In the lab, KMnF3 (Pnma) shows an ordered moment of 4.8 μB (for Mn, give or take 0.2, at 10 K, by neutron diffraction, on a powder). PBEsol+U gives tetragonal perovskite potassium manganese trifluoride (I4/mcm) (remark: not the ground state) a highest spin magnetic moment among all atomic sites of 4.658 μB. r²SCAN gives RhNiCu2 (C2/m) (remark: without LO-TO splitting) a highest-frequency Γ mode without LO–TO splitting of 275 1/cm. HSE06 predicts that orthorhombic ruthenium silicide Ru2Si (Pnma) has a DOS within ~0.4 eV of EF of 0.517 states/eV per atom. BLYP predicts that Zn substituting for Mg in Mg2NiCu3 (R-3m) (1 in 8) (remark: doubtful: it includes the strain energy of another functional's geometry) has a ΔE_sub of 0.49 eV. r²SCAN predicts that the tetragonal titanium palladium silicide Ti2PdSi2(100) surface (P4/mbm) (12.4 Å film) has a work function of 3.73 eV. r²SCAN predicts that the (100) surface of Pt7Ga2Sn (I4/mmm) (8.1 Å film) has a mean NN distance of 2.552 Å, a film thickness measured between the outermost atomic centers of 6.434 Å and a shortest nearest-neighbor distance of 2.481 Å. r²SCAN predicts that the hexagonal yttrium gold aluminum silicide Y3AuAl3Si2(10-10) surface (P-62m) (6.0 Å film) has a mean NN distance of 2.747 Å, a film thickness measured between the outermost atomic centers of 4.973 Å and a shortest nearest-neighbor distance of 2.614 Å. HSE06 gives the tetragonal hafnium iron germanide HfFeGe(001) surface (P4/nmm) (6.2 Å film) (remark: doubtful: it includes the strain energy of another functional's geometry) a surface energy per unit area of 1.10 J/m2. GGA-PBEsol gives orthorhombic Ca8Pd6CuAg intermetallic (Fmm2) a volume per atom of 23.0 Å3/atom. GGA-PBEsol predicts that neutral B_i in hexagonal CoNi7 intermetallic (P-6m2) (24-atom cell) has a DOS within ~0.4 eV of EF of 1.433 states/eV per atom, a spin polarization around the Fermi energy of -64.89 %, a net magnetic moment of the simulation cell (spin only) of 16.24 μB and a highest spin magnetic moment among all atomic sites of 1.772 μB. r²SCAN predicts that the (110) surface of Cd2OTe (I-42d) (6.1 Å film) has an ionization potential (IP) of 5.42 eV. PBEsol+D3(BJ) predicts that Cd_Al (4-fold site) in monoclinic CaAl2SiO6 (Cc) (1 in 8) has a net magnetic moment of the simulation cell (spin only) of 1 μB and a highest spin magnetic moment among all atomic sites of 0.525 μB. HISS predicts that the rhombohedral magnesium mercury zinc telluride MgHg2Zn2Te5(11-20) surface (R3m) (6.7 Å film) has an ionization potential (IP) of 5.88 eV. LDA predicts that the (100) surface plane of monoclinic PtNi2 intermetallic (C2/m) (15.4 Å film) has a net magnetic moment μ of 0.58 μ_B/atom. SCAN predicts that SrAl2S4 (I422) has a volume per atom of 23.4 Å3/atom. HSE06 gives Pt substituting for Ir (4-fold site) in La3Ir4P4 (Immm) (1 in 12) a ΔE_sub of 0.26 eV. r²SCAN predicts that As_Si (site 2 of 2) in tetragonal titanium silicide Ti5Si4 (P41212) (1 in 16) has a DOS within ~0.4 eV of EF of 0.571 states/eV per atom. GGA-PBEsol predicts that Nb3V3Pt2 (R32) has a minimum optical phonon frequency ω_min at the Γ point (imaginary modes negative) of 76.78 1/cm. r2SCAN+rVV10 predicts that Ni_Nb in 1T-niobium diselenide (11.1% Ni) has a DOS within ~0.4 eV of EF of 0.503 states/eV per atom. LDA predicts that triclinic Mg2MnI3Br3 (P1) has a calculated energy band gap of 1.30 eV. GGA-PBEsol gives Pb substituting for Ag in Mg8LaAg4 (I4/mmm) (6.25% Pb) a DOS within ~0.4 eV of EF of 0.505 states/eV per atom. LDA gives neutral V_Sc (6-fold site) in monoclinic cesium scandium copper telluride CsSc3Cu2Te6 (C2/m) (36-atom cell, from the pure elements) (remark: doubtful: it includes the strain energy of another functional's geometry) an energy of formation of 4.73 eV. r2SCAN+D3(BJ)+SOC gives Sb substituting for Ge (site 2 of 7) in Y4Ge7 (P21) (1 in 28) (remark: doubtful: it includes the strain energy of another functional's geometry) a ΔE_sub of 0.25 eV. GGA-PBEsol predicts that Bi_Ni in wolframite nickel(II) tungstate (1 in 4) (remark: not the ground state) has a net magnetic moment of the simulation cell (spin only) of 5 μB and a highest spin magnetic moment among all atomic sites of 1.430 μB.